monoclinic HgBiSb (Cm, No. 8) was studied in r²SCAN+rVV10, where its theoretical electronic band gap equals 0.0 eV.
rhombohedral Hg3In2Se6 (R3, No. 146) was studied in HSE06, where its theoretical electronic band gap equals 0.9 eV.
Cd3ZnS4 (P-43m) was studied in HSEsol, where its theoretical electronic band gap equals 2.3 eV.
Within HSE06, Gd2MgO4 (Pnma) is found to have a theoretical electronic band gap of 4.6 eV.
Experimentally, MgSnN2 (alloy, Fm-3m) has a band gap of 2.3 eV. orthorhombic magnesium tin nitride (MgSnN2) (Pna2_1, No. 33) was studied in r2SCAN, where its theoretical electronic band gap equals 1.6 eV.
monoclinic cadmium metagermanate (CdGeO3) (C2/c, No. 15) was studied in HSE06, where its theoretical electronic band gap equals 3.3 eV.
hexagonal NaBeSb (P6_3/mmc, No. 194) was studied in HSE06, where its theoretical electronic band gap equals 1.4 eV.
Within evGW0, Ti3O3N2 (Cmcm) is found to have a theoretical electronic band gap of 3.0 eV.
Within HSEsol, monoclinic ZnSnSbP (Cc, No. 9) is found to have a theoretical electronic band gap of 1.0 eV.
Within r2SCAN, trigonal CaMg2Sb2 (P-3m1, No. 164) is found to have a theoretical electronic band gap of 1.2 eV.
Within r²SCAN+rVV10, orthorhombic Na3Ag4Sb4 (Immm, No. 71) is found to have a theoretical electronic band gap of 0.0 eV.
trigonal MgTa2S4 (P-3m1, No. 164) was studied in r²SCAN+rVV10, where its theoretical electronic band gap equals 0.1 eV.
rhombohedral magnesium zirconium trioxide (MgZrO3) (R-3, No. 148) was studied in DD-r²SCANH with spin-orbit coupling, where its theoretical electronic band gap equals 7.4 eV.
indium orthovanadate-V was studied in HSE06, where its theoretical electronic band gap equals 3.0 eV.
cubic tripotassium hexafluoroaluminate (K3AlF6) (Fm-3m, No. 225) was studied in r²SCAN+rVV10, where its theoretical electronic band gap equals 7.5 eV.
Within HSE06, defect chalcopyrite CdGa2Te4 (I-4) is found to have a theoretical electronic band gap of 1.9 eV.